Calculated properties

Compound, Space group, System, Functional, Remark, Mean atomic volume [Å3/atom], measured
Sc2InAl3Sb6, Pm, -, PET-OMat-S (machine-learned potential), -, 25.9, -
Sr2Cd4AlInSi2, "C2, no. 5", -, r2SCAN meta-GGA, -, 23.9, -
MgAl2Se4, "I-4, no. 82", -, PET-MAD-S 1.6 (machine-learned potential), -, 25.5, -
ordered In0.75Al0.25As, "R3m, no. 160", +1.6% axial strain in the [11-20] direction, GGA-PBEsol, -, 27.0, -
platinum(IV) selenide, "Fd-3m, no. 227", -, DFT-LDA, -, 22.7, PtSe2 (P-3m1): volume 20.18 Å³/atom (diffraction)
3R-LaCuO2, -, "(0001) biaxial strain, ε = -2.4%", GGA-PBEsol, -, 17.2, unstrained LaCuO2 (R-3m): volume 18.10 Å³/atom (diffraction)
BeZnSe2, "Cm, no. 8", -, r2SCAN meta-GGA, -, 19.8, -
bulk Janus 3R-MoSSe, -, under an applied pressure of 2 GPa, GFN1-xTB (tight binding), doubtful: it relaxed to a cell whose proportions differ from the given one's by over 8%, 18.1, -
ordered AlAs0.25Sb0.75, "P-4m2, no. 115", -, PET-MAD-S 1.6 (machine-learned potential), -, 27.8, -
CaTlSbBr3Cl3, "P1, no. 1", -, r2SCAN meta-GGA, -, 34.8, -
wolframite-type magnesium molybdate, -, "(001) biaxial strain, ε = -1.2%", r2SCAN meta-GGA, -, 10.7, "unstrained MgMoO4 (C2/m): volume 13.23 Å³/atom (293 K, diffraction)"
Ti2CrMn2Fe, "C2/m, no. 12", -, GGA-PBEsol, -, 12.4, -
SrAgIn2, "R3m, no. 160", -, HSE06 hybrid DFT, -, 29.1, -
MgCd3S2TeSe, "Cm, no. 8", -, GGA-PBEsol, -, 27.2, -
Mg2CoSn, "P63/mmc, no. 194", -, MACE-MPA-0 (machine-learned potential), -, 18.1, -
ordered Mg0.5Zn0.5O, "P-4m2, no. 115", "(001) biaxial strain, ε = -1.5%", GGA-PBEsol, -, 11.8, -
NaIn3P2Se2, "P-4m2, no. 115", -, r2SCAN meta-GGA, -, 28.1, -
Sr2AsCl, R-3m, +2% biaxial strain in the (0001) plane, vdW-DF2, -, 33.7, -
Al4P2AsSb, R3m, at 2 GPa, DFT-LDA, -, 22.0, -
Mg6ZnAl, "Amm2, no. 38", -, OFR2, -, 19.9, -
scheelite-type scandium orthovanadate, -, "(001) biaxial strain, ε = +0.75%", SG4, -, 10.4, "unstrained ScVO4 (I41/amd): volume 11.79 Å³/atom (296 K, diffraction)"
ScB4N5, "I-4m2, no. 119", -, HSE06 hybrid DFT, -, 7.1, -
CuRhPt2Al4, P4mm, -, r²SCAN+SOC, -, 13.8, -
CuZr2, "C2/m, no. 12", under an applied pressure of 5 GPa, GGA-PBEsol, -, 18.0, CuZr2 (I4/mmm) at ambient pressure: volume 19.33 Å³/atom (diffraction)
delafossite copper(I) aluminate, "R-3m, no. 166", -, AM05, -, 10.0, volume 10.04 Å³/atom (diffraction)
ZrTiGe2O8, "Immm, no. 71", -, GGA-PBEsol, -, 10.5, -
Ca2TaN3, "C2/c, no. 15", -, GGA-PBEsol, -, 15.1, -
tetragonal BaO2, I4/mmm, -, GGA-PBEsol, -, 16.0, volume 16.33 Å³/atom (diffraction)
B2PAs, Pmc21, -1.2% biaxial strain in the (001) plane, HSE06 hybrid DFT, -, 12.2, -
Cu4Ni2Sn3Sb3, R32, -, HISS+SOC, -, 18.0, -
ordered W0.8Mo0.2, "C2/m, no. 12", -, PET-OMAD-S (machine-learned potential), -, 15.6, -
Rh2Al3, "I4/mmm, no. 139", -, PET-MAD-S 1.6 (machine-learned potential), -, 13.7, -